Pt3Pd3GeSi2 (P-62m)
functional: PET-OMAD-S (machine-learned potential)
cell volume per atom: 14.5 Å³/atom

orthorhombic CaSnPb₃S₅ (Imm2)
functional: r²SCAN+rVV10
cell volume per atom: 25.3 Å³/atom

rhombohedral Rb₂Na₂HgP₂ (R-3m)
functional: PBEsol
cell volume per atom: 32.6 Å³/atom

orthorhombic B₂S₃ (Cmc2₁)
functional: r2SCAN
cell volume per atom: 14.4 Å³/atom
experiment: B2S3 (P21/c): volume 20.04 Å³/atom (diffraction)

SnGeSSe3 (Pm)
functional: PET-OMAD-S+D3(BJ) (machine-learned potential)
cell volume per atom: 21.5 Å³/atom

cubic HfZrMoAu (F-43m)
functional: HSE06
cell volume per atom: 18.8 Å³/atom

rhombohedral Zn₂ZrTiO₆ (R3)
functional: r²SCAN+rVV10
cell volume per atom: 10.9 Å³/atom

tetragonal VPd₂Zn (P4/mmm)
functional: HSE06
cell volume per atom: 13.9 Å³/atom